Calculated properties

| Compound | Space group | System | lab value | Method | Remark | Result |
|---|---|---|---|---|---|---|
| CmSe2 | P4/nmm | - | - | DFT-LDA | - | density of states within about 0.2 eV of the Fermi level 0.202 states/eV per atom; spin polarisation near the Fermi level -5.56 %; largest spin moment on one atom 6.585 μB |
| V2FeGaN (vanadium iron gallium nitride) | P4/mmm | - | - | GGA-PBEsol | doubtful: the cell is unstable against strain in DFT | bulk modulus 223 GPa |
| SrPtCu4 | P-6m2 | - | - | PET-OMat-S (machine-learned potential) | - | lowest optical phonon at the zone centre (negative if imaginary) 76.44 cm⁻¹ |
| Ag3Zn6Ga2BO12 | I222 | +0.75% isotropic strain within the (010) plane | - | r2SCAN meta-GGA | - | volume 11.9 Å³ per atom |
| Hf2GeSiO8 | P-4m2 | - | - | GGA-PBEsol | - | static dielectric constant 24.5 |
| wurtzite-derived Mg2PN3 | - | +1.2% isotropic strain within the (100) plane | - | r2SCAN meta-GGA | - | hole mass (harmonic mean over directions) 1.178 m_e; energy relative to the unstrained cell 2.691 meV/atom; mean in-plane stress, positive in tension 3.604 GPa |
| C12H12N2Te2 | P-1 | - | - | rVV10 | - | hole mass (harmonic mean over directions) 1.053 m_e |
| Ti3MoAl2 intermetallic | P-3m1 | -1.5% uniaxial deformation along [0001] | - | HSE06 hybrid DFT | doubtful: the average over energy may be far from the value at the Fermi level itself, and can even change the other way | density of states within about 0.2 eV of the Fermi level 0.218 states/eV per atom |
| Hf2Si | I4/mcm | -1.5% uniaxial strain along [100] | - | PET-OMat-S (machine-learned potential) | - | volume 18.6 Å³ per atom |
| Yb3InN2 (ytterbium indium nitride) | P63/mmc | - | - | PET-OMat-S (machine-learned potential) | doubtful: it relaxed to a cell whose proportions differ from the given one's by over 8% | volume 17.7 Å³ per atom |
| VPd6In intermetallic | P4/mmm | at p = 5 GPa | - | PBEsol+DMFT | - | largest lasting moment of a d shell in the paramagnet 1.064 μB; largest instantaneous moment of a d shell 2.152 μB; mass enhancement of the quasiparticles 1.872 |
| Sb4S2Se3Te | Pm | - | - | rev-vdW-DF2 | - | formation energy -0.23 eV per atom |
| wolframite-type nickel tungsten oxide | - | up-down-up-down spin configuration | NiWO4 (P2/c): ordered moment = 2.25 μB (single crystal, for Ni, single-crystal neutron diffraction) | HSEsol | - | largest spin moment on one atom 1.688 μB; energy relative to the parallel start -1.706 meV per Ni atom |
| Sr2Au10AlGa intermetallic | P-4m2 | -3% uniaxial deformation along [001] | - | r2SCAN meta-GGA | doubtful | energy relative to the unstrained cell 8.452 meV/atom |
| SiH8 | I-4m2 | at p = 1 GPa | - | r²SCAN+D3(BJ) | - | lowest optical phonon at the zone centre (negative if imaginary) 58.26 cm⁻¹ |
| Si5C2Sn3 | Cm | - | - | r2SCAN meta-GGA | - | calculated band gap 0.00 eV |
| hexachlorobenzene (perchlorobenzene) | - | - | - | HSE06+D3 | - | shortest distance from C to its first shell of neighbours 1.397 Å; longest distance from C to its first shell of neighbours 1.397 Å |
| C22H14N2 | P21/c | - | - | HSE06+D3(BJ) | - | lowest optical phonon at the zone centre (negative if imaginary) 37.37 cm⁻¹ |
| Hf2TiPd2Ni2Sb4 | Pm | at p = 8 GPa | - | PET-OMat-S (machine-learned potential) | - | volume 18.2 Å³ per atom |
| MgCeNi2P2 (magnesium cerium nickel phosphide) | P-3m1 | - | - | r²SCAN+rVV10 | - | volume 15.4 Å³ per atom |
| Sc4SeS2 | R-3m | - | - | r²SCAN+rVV10 | - | formation energy -1.81 eV per atom |
| C4S6 | P21/c | -3% isotropic strain within the (010) plane | unstrained C4S6 (P21/c): volume = 19.03 Å³/atom (293 K, diffraction) | rVV10 | - | volume 18.7 Å³ per atom |
| YPt2NiGa4 intermetallic | R-3m | - | - | HSE03 | - | calculated band gap 0.00 eV |
| PtPd3Ni4 intermetallic | I4/mmm | - | - | GGA-PBEsol | - | density 12.27 g/cm³; mean distance to the nearest neighbour 2.592 Å; lattice constant a 3.772 Å; lattice constant c 14.24 Å; mean distance from the Pt site to its 12 nearest neighbours 2.617 Å |
| NpNi2Si2 (neptunium nickel silicide) | I4/mmm | +1.5% isotropic strain within the (110) plane | - | PBEsol+SOC | - | net magnetic moment 0.00 μB per atom |
| Ga3Al5As8 (gallium aluminum arsenide) | Cm | ordered Cm structure with 58% unlike-atom pairs | - | GGA-PBEsol | - | volume 22.8 Å³ per atom |
| RbIBr | Cm | - | - | GGA-PBEsol | doubtful | mean electron effective mass 0.36 electron masses |
| C14H24Si2 | C2/m | at p = 1.5 GPa | - | HSE06+D3 | - | calculated smallest direct gap 5.645 eV; hole mass (harmonic mean over directions) 2.341 m_e |
| Mg2SnS4 (magnesium tin sulfide) | I-42m | - | - | PET-MAD-S 1.6+D3(BJ) (machine-learned potential) | - | formation energy -1.19 eV per atom |
| CsKCa2Sb2 (cesium potassium calcium antimonide) | P4mm | - | - | DD-RSH-CAM | - | calculated smallest direct gap 2.555 eV; median energy of the optical transitions 4.549 eV |
| MgPb3Sn2Se6 | P3m1 | +1% uniaxial strain along [11-20] | - | r2SCAN meta-GGA | - | lattice constant a 4.244 Å; lattice constant c 20.91 Å; density 6.865 g/cm³; mean distance to the nearest neighbour 2.974 Å; shortest distance from Se to its first shell of neighbours 2.818 Å; longest distance from Se to its first shell of neighbours 3.102 Å |
| Sn4Se3Te | - | two-dimensional crystal, in-plane strain: +1.5%, biaxial | - | HSE12s | - | mean electron effective mass 0.17 electron masses |